Computed values

Calculations on TiV2NbO8 [Cmmm] with GGA-PBE yield an a of 6.579 Å, a b-axis length of 6.616 Å, a lattice constant c of 5.934 Å, a D_calc of 4.766 g cm⁻³, a ⟨dNN⟩ of 1.961 Å and a smallest first-neighbour distance of oxygen of 1.929 Å.

With r²SCAN+D3(BJ), we obtain for SiCl3 [C2/m] an a of 6.193 Å, a b-axis length of 10.72 Å, a lattice constant c of 7.184 Å, a D_calc of 1.974 g cm⁻³, a ⟨dNN⟩ of 2.030 Å and an angle β between the conventional lattice vectors a and c of 108.5 °.

Calculations on GeBi2Te4 [R-3m] (at 4.5 GPa) with rev-vdW-DF2 yield an a of 4.242 Å, a lattice constant c of 39.91 Å, a D_calc of 8.018 g cm⁻³, a ⟨dNN⟩ of 2.988 Å, a smallest first-neighbour distance of tellurium of 2.932 Å and a distance from Te to its farthest first-shell neighbor of 3.194 Å. In the lab, GeBi2Te4 (trigonal, R-3m) at ambient pressure shows a = 4.322 Å and a density of 7.512 g/cm³ (X-ray density).

With GGA-PBEsol, we obtain for TaNbCN [P3m1] (-1.2% (11-20) biaxial strain) an a of 3.231 Å, a lattice constant c of 5.781 Å, a D_calc of 9.377 g cm⁻³, a ⟨dNN⟩ of 2.014 Å, a smallest first-neighbour distance of niobium of 2.024 Å and a distance from Nb to its farthest first-shell neighbor of 2.103 Å.

With GGA-PBE, we obtain for SiGe [P-3m1] (+1.5% (0001) biaxial strain) an a of 4.011 Å, a lattice constant c of 19.50 Å, a D_calc of 3.693 g cm⁻³, a ⟨dNN⟩ of 2.442 Å, a smallest first-neighbour distance of silicon of 2.431 Å and a distance from Si to its farthest first-shell neighbor of 2.454 Å.

Calculations on beta-K2SO4-type Ba2SiO4 (-1.5% (010) biaxial strain) with GGA-PBEsol yield an a of 7.345 Å, a b-axis length of 5.829 Å, a lattice constant c of 10.04 Å, a D_calc of 5.666 g cm⁻³, a ⟨dNN⟩ of 1.915 Å and a smallest first-neighbour distance of barium of 2.550 Å. As measured, Ba2SiO4 (Pnma) has a = 7.513, b = 5.772, c = 10.225 Å (diffraction, on the paper's own axes). As measured, unstrained Ba2SiO4 (Pnma) has a density of 5.4 g/cm³.

With GGA-PBE, we obtain for Ge2Si3C5 [P3m1] (-1.5% (0001) biaxial strain) an a of 3.111 Å, a lattice constant c of 12.98 Å, a D_calc of 4.420 g cm⁻³, a ⟨dNN⟩ of 1.907 Å, a smallest first-neighbour distance of germanium of 1.931 Å and a distance from Ge to its farthest first-shell neighbor of 2.005 Å.

Calculations on FeIr3Sn4 [R3] (+1.6% (0001) biaxial strain) with GGA-PBEsol (remark: not the ground state) yield an a of 7.385 Å, a lattice constant c of 8.649 Å, a D_calc of 13.51 g cm⁻³, a ⟨dNN⟩ of 2.655 Å, a smallest first-neighbour distance of iridium of 2.658 Å and a distance from Ir to its farthest first-shell neighbor of 3.360 Å.

With GGA-PBEsol, we obtain for RuSTe [Cm] (-2% (001) biaxial strain) an a of 18.25 Å, a b-axis length of 3.633 Å, a lattice constant c of 5.245 Å, a D_calc of 7.470 g cm⁻³, a ⟨dNN⟩ of 2.386 Å and a smallest first-neighbour distance of tellurium of 2.531 Å.

With GGA-PBEsol, we obtain for Zn6S2Se3Te [Cm] (-1.2% [010] uniaxial strain) an a of 13.18 Å, a b-axis length of 3.930 Å, a lattice constant c of 11.28 Å, a D_calc of 5.158 g cm⁻³, a ⟨dNN⟩ of 2.386 Å and a smallest first-neighbour distance of sulfur of 2.320 Å.

With GGA-PBEsol, we obtain for CoNiSi4 [P4/mmm] an a of 3.771 Å, a lattice constant c of 5.338 Å, a D_calc of 5.032 g cm⁻³, a ⟨dNN⟩ of 2.301 Å, a smallest first-neighbour distance of cobalt of 2.297 Å and a distance from Co to its farthest first-shell neighbor of 2.297 Å.

Calculations on HfZrO4 [Pc] (+0.5% [001] uniaxial strain) with GGA-PBE yield an a of 5.101 Å, a b-axis length of 5.068 Å, a lattice constant c of 5.321 Å, a D_calc of 8.056 g cm⁻³, a ⟨dNN⟩ of 2.070 Å and a smallest first-neighbour distance of hafnium of 2.043 Å.

With GGA-PBE, we obtain for Y2HfTiO7 [Cm] an a of 6.813 Å, a b-axis length of 9.515 Å, a lattice constant c of 5.439 Å, a D_calc of 4.948 g cm⁻³ and a ⟨dNN⟩ of 1.955 Å.

With GGA-PBE, we obtain for HfZr3N4 [Cmmm] an a of 6.482 Å, a b-axis length of 9.166 Å, a lattice constant c of 3.238 Å, a D_calc of 8.773 g cm⁻³ and a ⟨dNN⟩ of 2.273 Å.

With PBE+U, we obtain for Ca3FeNiO6 [R-3c] an a of 9.206 Å and a lattice constant c of 10.57 Å.

With GGA-PBE, we obtain for V4MoAs3 [I4/mcm] an a of 9.471 Å and a lattice constant c of 5.095 Å.

Calculations on NaO [P-62m] (-2.4% biaxial strain in the (11-20) plane) with GGA-PBE yield an a of 6.188 Å, a lattice constant c of 4.400 Å, a D_calc of 2.614 g cm⁻³, a ⟨dNN⟩ of 1.952 Å, a smallest first-neighbour distance of sodium of 2.313 Å and a distance from Na to its farthest first-shell neighbor of 2.482 Å. In the lab, unstrained NaO (P-62m) shows a density of 2.61 g/cm³. In the lab, unstrained NaO (hexagonal, P-62m) shows a = 6.22, c = 4.47 Å.

With GGA-PBEsol, we obtain for PbSiS4 [I-4] (at 3 GPa) an a of 5.231 Å, a lattice constant c of 9.753 Å, a D_calc of 4.524 g cm⁻³, a ⟨dNN⟩ of 2.183 Å, a smallest first-neighbour distance of lead of 2.515 Å and a distance from Pb to its farthest first-shell neighbor of 2.515 Å.

With GGA-PBEsol, we obtain for MgZnSi2N4 [Pc] (+1.2% uniaxial strain along [010]) an a of 5.014 Å, a b-axis length of 5.327 Å, a lattice constant c of 8.067 Å, a D_calc of 3.966 g cm⁻³, a ⟨dNN⟩ of 1.826 Å and a smallest first-neighbour distance of nitrogen of 1.743 Å.

With GGA-PBEsol, we obtain for CuCo2S4 [Fd-3m] an a of 9.328 Å, a D_calc of 5.069 g cm⁻³, a ⟨dNN⟩ of 2.221 Å, a smallest first-neighbour distance of cobalt of 2.220 Å and a distance from Co to its farthest first-shell neighbor of 2.220 Å. In experiments on it, a = 9.48 Å (spinel (H1_1)) and the density is 4.83 g/cm³ (carrollite, calculated from X-ray cell).

With GGA-PBE, we obtain for PtPd3Si4 [P4mm] an a of 3.404 Å, a lattice constant c of 10.06 Å, a D_calc of 8.928 g cm⁻³ and a ⟨dNN⟩ of 2.466 Å.

With PBE+U, we obtain for K2NaFeF6 [Fm-3m] an a of 8.460 Å. In experiments on it, a = 8.323 Å (elpasolite, X-ray diffraction).

Calculations on SrRuO3 [I4/mcm] (+0.5% (110) biaxial strain) with r²SCAN yield an a of 5.530 Å, a lattice constant c of 8.027 Å, a D_calc of 6.404 g cm⁻³, a ⟨dNN⟩ of 2.106 Å, a smallest first-neighbour distance of ruthenium of 1.979 Å and a distance from Ru to its farthest first-shell neighbor of 2.007 Å. In experiments on unstrained SrRuO3 (orthorhombic, Pnma), the density is 6.484 g/cm³.

Calculations on GeSiCSn [Pmm2] with GGA-PBEsol yield an a of 3.146 Å, a b-axis length of 4.040 Å, a lattice constant c of 5.644 Å, a D_calc of 5.358 g cm⁻³, a ⟨dNN⟩ of 2.105 Å and a smallest first-neighbour distance of carbon of 1.874 Å.